When rhombohedral Ni9Mg2Ca (space group R-3m, No. 166) is calculated with DFT (r2SCAN), the maximum atomic magnetic moment μ_max is 0.55 Bohr magnetons, the volume magnetization μ_0M is 0.29 T, the absolute spin polarisation at the Fermi level is 50 % and the energy of the lowest non-ferromagnetic order relative to the ferromagnetic state is 18 meV per magnetic atom.
We ran py-sc-fermi, on r2SCAN's energies with HSE06's band edges on monoclinic WSr3O6 (space group P21/c, No. 14) and found that its log₁₀ of the 300 K free-electron density in electrons per cubic centimeter is 8.5, its depth of the electron chemical potential below the bottom of the conduction band at 300 K is 0.66 eV and its log10 of the dissolved donor concentration in cm⁻³ is 19.3.
We ran hybrid DFT (HSE06) on hexagonal Sr3BO3As (space group P63/mmc, No. 194) and found that its calculated direct gap E_g^dir is 2.96 eV and its calculated band gap with SOC is 2.76 eV.
When monoclinic Sc4N3 (space group C2/m, No. 12) is calculated with DFT (r2SCAN), the E_f is -1.9 eV atom⁻¹.
We ran hybrid DFT (HSE06) on tetragonal AgLiO (space group I4/mmm, No. 139) and found that its calculated E_gap is 2.4 eV.
We ran DFT (r2SCAN) on interstitial H in NaLi2In6 (space group Immm) and found that its H–host binding energy for a single guest atom is -0.26 eV, its volume change on inserting one H atom is 14.4 Å³ and its total magnetic moment of the cell with one extra H atom relative to the pristine cell is 0.00 Bohr magnetons.
We ran DFT (r2SCAN) on the (111) surface of MgTi3N (space group Pm-3m) and found that its surface formation energy is 2.2 J/m2.
We ran r2SCAN+rVV10 on 2H-VSe2 and found that its D_calc is 5.64 g/cm^3, its energy above the convex hull of competing phases is 6 meV/atom and its cohesive energy E_c is 4.30 eV atom⁻¹.
When tetragonal Mn2BaP2 (space group I4/mmm, No. 139) is calculated with DFT (r2SCAN), the crystal elongation from the Wulff construction is 1, the degree of flatness of the equilibrium particle shape is 1.45, the ⟨γ⟩_Wulff is 0.75 J/m2, the formation energy ΔE_f for a 5 nm crystallite is -0.913 eV atom⁻¹, the Wulff crystal sphericity is 0.87 and the {001} Wulff area fraction is 9 %.
When AgSi15C16 (space group I-43m) is calculated with DFT (r2SCAN), the volume is 11 Å³/atom.
When the monoclinic Sn3Ba2O8(1 0 0) surface (space group C2/m, No. 12) is calculated with DFT (r2SCAN), the surface formation energy is 0.6 J/m2.
When BaSr2Ca2F10 (space group R-3m) is calculated with a hybrid's calculation of manganese's light (HSE06 ΔSCF on r2SCAN+U's structure, scaled to measurement), the luminescence energy of divalent manganese is 2.426 eV.